## RuIr [P-6m2], (0001)-plane biaxial strain: -2.4%
PBEsol results
density of states within about 0.2 eV of the Fermi level: 0.928 states/eV per atom
mean Fermi velocity: 5.532 10⁵ m/s
mean in-plane stress, positive in tension: -20.66 GPa

## W3Ti4MoSi8 [Pm], +1.6% biaxial strain in the (010) plane
rev-vdW-DF2 results
density of states within about 0.4 eV of the Fermi level: 0.665 states/eV per atom

## CoNiCu2 [Pmm2], [100] axis strained uniaxially by -1%
PBE results
density of states within about 0.2 eV of the Fermi level: 0.890 states/eV per atom
spin polarisation near the Fermi level: -55.62 %
largest spin moment on one atom: 1.776 μB
energy relative to the unstrained cell: 0.925 meV/atom

## Co2PtNi [C2/m], +1.2% biaxial strain in the (001) plane
PBE results
density of states within about 0.2 eV of the Fermi level: 1.068 states/eV per atom
mean Fermi velocity: 3.015 10⁵ m/s
spin polarisation near the Fermi level: -67.47 %
largest spin moment on one atom: 1.822 μB

## CaFCl [P4/nmm], (001)-plane biaxial strain: -0.75%
r2SCAN+D3(BJ) results
mean electron mass: 0.64 m_e

## Fe3In2 [R-3m], (0001)-plane biaxial strain: -0.5%
PBEsol results
strain normal to the (0001) plane: 0.247 %

## TaNb2CN2 [P-6m2], (0001)-plane biaxial strain: +3%
PW91 results
theoretical band gap: 0.00 eV

## GeSiO4 [P2_1], [100] axis strained uniaxially by +0.5%
r2SCAN results
longest distance from Ge to its first shell of neighbours: 1.738 Å
mean transverse strain: -0.009 %

## KAgPdBr4 [Pmmm]
LDA results
theoretical band gap: 0.27 eV

## Ga5P3As2 [R3m]
GFN1-xTB (tight binding) results
remark: without LO-TO splitting
top optical phonon: 335 cm-1

## B2 PdCu [Pm-3m]
LDA results
volume: 12.6 Å³/atom
measured: volume 13.34 Å³/atom (diffraction)

## CSiO4 [Cmmm]
HSE06@PBE results
theoretical smallest direct gap: 4.234 eV

## Cd5Hg3S7Se [R3m], [0001] axis strained uniaxially by +4.5%
PBE results
mean transverse strain: -1.275 %

## La4PbSb2 [I-42d]
RPBE results
remark: doubtful: the average over energy may be far from the value at the Fermi level itself, and can even change the other way
density of states within about 0.4 eV of the Fermi level: 0.822 states/eV per atom

## ZrTi4N5 [Immm], (001)-plane biaxial strain: +1%
r2SCAN results
volume: 10.2 Å³/atom

## NdIr3B2 [P6/mmm], +2.4% uniaxial strain along [11-20], other dimensions held
PBEsol results
net moment: 0.56 μB/atom